Q: What does PBEsol give for CdHg2Te3 [Cmc21, orthorhombic]?
A: The lowest ω_opt(Γ) (< 0 if imaginary) is 19.70 cm-1.

Task: estimate the HSE06 result for Na2YKI5Br [P1, triclinic].
Answer: computed E_gap 4.5 eV

Task: estimate the r2SCAN+rVV10 result for ordered TiMo0.5W0.5STe3 [Cm, monoclinic].
Answer: highest Γ-point phonon frequency of the simulation cell 360.8 cm-1 and energy relative to the composition-weighted average of TiMoSTe3 and TiWSTe3 in their P3m1 forms -0.676 meV/atom

Q: What does r2SCAN give for ZrIr2In [P4/mmm, tetragonal]?
A: The phonon-limited in-plane resistivity ρab at 300 K is 23.64 micro-ohm cm, the phonon contribution to the c-axis resistivity at 300 K is 4.279 micro-ohm cm, the electron-phonon coupling strength λ is 0.159 and the average distance an electron travels between collisions at 300 K is 18.93 nm.

Task: estimate the LDA result for Ti2PdSi2 [P4/mbm, tetragonal].
Answer: computed E_gap 0.0 eV

Q: What does r2SCAN+SOC give for HfRhPtZn [I-4m2, tetragonal]?
A: The near-Fermi-level density of states (DOS, window half-width ≈ 0.2 eV) is 0.273 states/eV per atom and the mean Fermi velocity ⟨vF⟩ is 7.546 10⁵ m/s.

Task: estimate the r2SCAN result for wurtzite BeO [P63mc] (+3.6% uniaxial strain along [1-100]).
Answer: strain-induced change in total energy 10.65 meV/atom and uniaxial stress (tension positive) 14.08 GPa

Task: estimate the SevenNet-0 (machine-learned potential) result for PtSe [R3m, rhombohedral].
Answer: lowest ω_opt(Γ) (< 0 if imaginary) 20.42 cm-1

Q: What does optPBE-vdW give for MoNiGa [I4mm, tetragonal]?
A: The resistivity–mean free path product in the basal plane is 8.643 10⁻¹⁶ Ω m² and the c-axis resistivity scaling figure of merit (ρ0λ) is 12.87 10⁻¹⁶ Ω m².

Q: What does MACE-MPA-0 (machine-learned potential) give for CaFe2SiP [I4mm] (remark: without LO-TO splitting)?
A: The highest Γ-point phonon frequency is 369 cm-1.

Task: estimate the LDA result for ordered TaNi2Al1.5Ga1.5 [I4/mmm, tetragonal].
Answer: computed E_gap 0.0 eV

Q: What does TM give for FeCu3 [P4/mmm, tetragonal]?
A: The near-Fermi-level density of states (DOS, window half-width ≈ 0.4 eV) is 0.788 states/eV per atom and the largest local magnetic moment (spin contribution) is 2.758 μB.

Q: What does LDA give for RbHBrI [Pm]?
A: The average high-frequency dielectric constant is 2.669 and the long-wavelength refractive index n∞ averaged over polarisation directions is 1.634.

Task: estimate the HSE06 result for LiCu2AsS4 [I-42m, tetragonal].
Answer: K0 57 GPa

Task: estimate the WC result for RuAsTe [P21/c, monoclinic] (remark: doubtful: it includes the strain energy of another functional's geometry).
Answer: E_form -0.4 eV per atom

Task: estimate the HSE06+D3(BJ) result for SbAsTe3 [Cm].
Answer: computed min. direct gap 0.461 eV and reciprocal of the direction-averaged inverse hole effective mass 0.194 m_0

Q: What does r2SCAN give for Hg4PbSe4Te [Imm2]?
A: The E_form is -0.2 eV per atom.

Q: What does PET-MAD-S 1.6 (machine-learned potential) give for BaAuP [P63/mmc, hexagonal]?
A: The E_form is -1.1 eV per atom.

Task: estimate the r2SCAN+rVV10 result for Y3AlGeO8 [Cm, monoclinic].
Answer: volume per atom 13 A^3/atom

Task: estimate the PBEsol result for In3AlBi4 [P-4m2] (remark: without LO-TO splitting).
Answer: highest Γ-point phonon frequency 269 cm-1

Q: What does r2SCAN give for Sc2GaC [R3m, rhombohedral] (constrained to the Ti2GaC lattice)?
A: The resistivity–mean free path product in the basal plane is 12.08 10⁻¹⁶ Ω m² and the c-axis resistivity scaling figure of merit (ρ0λ) is 19.95 10⁻¹⁶ Ω m².

Q: What does PET-MAD-S 1.6+D3(BJ) (machine-learned potential) give for 2H-SnS2 [P-3m1, trigonal] ([1-100], [0001] shear strain component = +0.75%)?
A: The lowest ω_opt(Γ) (< 0 if imaginary) is 203.0 cm-1, the direction-averaged lattice contribution to the thermal conductivity at 300 K is 10.27 W/m-K, the in-plane (⊥ c) lattice thermal conductivity at 300 K is 14.56 W/m-K, the lattice thermal conductivity κL along c at 300 K is 1.690 W/m-K and the mean phonon thermal conductivity κph at 300 K, excluding phonon-isotope scattering is 10.50 W/m-K.
Experiment gives SnS2 (P-3m1) a thermal conductivity of 3.45 W/(m K) (nanostructure, 16 nm, in the basal plane, 295 K, microfabricated thermoelectric measurement platform).

Q: What does PBEsol give for Rb2NaIrO6 [Fm-3m, cubic] (remark: doubtful)?
A: The reciprocal of the direction-averaged inverse hole effective mass is 2.929 m_0.

Q: What does DD-RSH-CAM give for AgMn2InTe4 [I-42m, tetragonal] ((001) biaxial strain, ε = -0.75%)?
A: The computed E_gap is 2.1 eV.